Computed values

| compound | symmetry | case | functional | result | measured |
|---|---|---|---|---|---|
| NbCoCu | Imma | - | PBEsol | energy of formation 0.0 eV/atom | - |
| iron(III) phosphate | Cmcm | - | r2SCAN | volume 11 Å³/atom | FePO4 (P3121): volume 13.62 Å³/atom (173 K, diffraction) |
| Pb2Nb2O7 | Fd-3m | (001) in-plane biaxial strain of -2.4%, no out-of-plane cell relaxation | PET-OMAD-S (machine-learned potential) | energy relative to the unstrained cell 17.44 meV/atom; mean in-plane stress, positive in tension -8.805 GPa | - |
| Zr4CP4 | I4/mmm | - | SevenNet-0 (machine-learned potential) | lowest optical phonon at the zone centre (negative if imaginary) 29.90 cm⁻¹ | - |
| Fe4CoGeC2 | I4/mcm | - | PBE | largest spin moment on one atom 1.200 μB | - |
| Ag2NiVF7 | Imma | - | PBE+U | largest spin moment on one atom 1.890 μB | - |
| FeCoPdRu | Pmmm | - | PBEsol | net moment 1.0 μB/atom | - |
| tungsten disulphide | - | atomically thin sheet, in-plane strain: +1.6%, biaxial | PBE | electron affinity 4.2 eV | - |